Calculations on 2H-S2Sn (#164) (+2% isotropic strain within the (0001) plane) with GW (G0W0@PBE) yield a calculated min. direct gap of 2.023 eV. Experimentally, unstrained S2Sn (CdI2 type (C6), P-3m1) has a smallest direct gap of 2.88 eV (direct transition, optical absorption).

With HSEsol, we obtain for Mg2TiGeO6 (R3) (on the lattice of Mg2SnGeO6) a calculated min. direct gap of 4.655 eV.

Calculations on Sr2BiVO6 (I4/m) with HSEsol yield a calculated min. direct gap of 1.768 eV.

With GW (G0W0@PBEsol), we obtain for 4H-SiC (P63mc) (at 15 GPa) a calculated min. direct gap of 4.328 eV. As measured, SiC (3C, F-43m) at ambient pressure has a smallest direct gap of 6.0 eV (298 K).

Calculations on Li4O8SeTe (#38) ((001) biaxial strain, ε∥ = +3%, ε⊥ = 0) with PBEsol yield a calculated min. direct gap of 2.525 eV.

With LDA, we obtain for GaAlO3 (R3m) (-3% uniaxial strain along [1-100], other dimensions held) a calculated min. direct gap of 2.074 eV. In experiments on GaAlO3 (alloy, R-3c), the band gap is 6.45 eV (film, XPS energy-loss onset).

With LDA, we obtain for BrCl5Na6 (#65) a calculated min. direct gap of 4.406 eV.

With HSE06@PBE, we obtain for α-N4Si3 ((10-10) biaxial strain, ε∥ = -1.5%, ε⊥ = 0) a calculated min. direct gap of 6.123 eV. As measured, unstrained N4Si3 (P31c) has an optical gap of 5.6 eV (powder, diffuse reflectance edge).